{"compound": "tetragonal TiCu2Co2", "space_group": "I4/mmm", "method": "PBEsol", "magnetic moment per atom [μB per atom]": 0.53}
{"compound": "cubic Mn2CoGa", "space_group": "F-43m", "method": "rSCAN", "magnetic moment per atom [μB per atom]": 1.99, "measured": "saturation moment per atom = 0.525 μB (5 K, magnetometry)"}
{"compound": "ScSbMn2O6", "space_group": "R3", "method": "optB86b-vdW", "remark": "not the ground state", "magnetic moment per atom [μB per atom]": 1.00}
{"compound": "hexagonal VAuGa", "space_group": "P-62m", "method": "optB86b-vdW+SOC", "remark": "not the ground state", "magnetic moment per atom [μB per atom]": 0.79}
{"compound": "hexagonal CeNiAs", "space_group": "P63/mmc", "method": "PBEsol+U", "magnetic moment per atom [μB per atom]": 0.26}
{"compound": "half-Heusler ErPdBi", "method": "HSE06", "magnetic moment per atom [μB per atom]": 1.00}
{"compound": "hexagonal AuNiO2", "space_group": "P63/mmc", "system": "using the AuRhO2 cell parameters", "method": "PBEsol", "magnetic moment per atom [μB per atom]": 0.23}
{"compound": "trigonal CrGa2S4", "space_group": "P-3m1", "system": "biaxial ε∥ = +1.5%, (0001) plane", "method": "r2SCAN", "magnetic moment per atom [μB per atom]": 0.55}
{"compound": "orthorhombic PtRhCu2", "space_group": "Cmmm", "system": "using the PtAgCu2 cell parameters", "method": "LDA+SOC", "magnetic moment per atom [μB per atom]": 0.00}
{"compound": "orthorhombic CuCrO2", "space_group": "Cmcm", "system": "-3% uniaxial strain parallel to [100]", "method": "PBEsol", "magnetic moment per atom [μB per atom]": 0.00}
{"compound": "CoFeB2", "space_group": "Amm2", "method": "revTPSS", "magnetic moment per atom [μB per atom]": 0.23}
{"compound": "cubic Pt7Ni", "space_group": "Fm-3m", "system": "biaxial ε∥ = -1%, (001) plane", "method": "PBEsol", "remark": "doubtful", "magnetic moment per atom [μB per atom]": 0.23}